{"formula": "Y2Ru2Zn", "sg": "#71", "xc": "r2SCAN+rVV10", "V/N [Å3/atom]": 19.6}
{"formula": "CaAg3Ga2", "sg": "#65", "case": "+1% biaxial strain parallel to (001)", "xc": "rev-vdW-DF2", "V/N [Å3/atom]": 20.2}
{"formula": "Zr3Ti3Te4", "sg": "#38", "case": "-1% uniaxial deformation along [100]", "xc": "LDA", "V/N [Å3/atom]": 22.5}
{"formula": "TiVGe", "sg": "#189", "xc": "r2SCAN", "V/N [Å3/atom]": 15.3}
{"formula": "Rh", "sg": "R-3m", "xc": "HSE06", "V/N [Å3/atom]": 13.5, "expt.": "Rh (Fm-3m): volume = 13.75 Å³/atom (diffraction)"}
{"formula": "MnRhPtAl", "sg": "#216", "xc": "r2SCAN", "V/N [Å3/atom]": 14.1}
{"formula": "B1 ZnSe", "case": "+1% biaxial strain parallel to (001)", "xc": "HSE06", "V/N [Å3/atom]": 19.2, "expt.": "unstrained ZnSe (F-43m): volume = 22.55 Å³/atom (diffraction)"}
{"formula": "Ba2Ge", "sg": "#225", "xc": "PET-OMAD-S (machine-learned potential)", "V/N [Å3/atom]": 41.4, "expt.": "Ba2Ge (Pnma): volume = 38.42 Å³/atom (diffraction)"}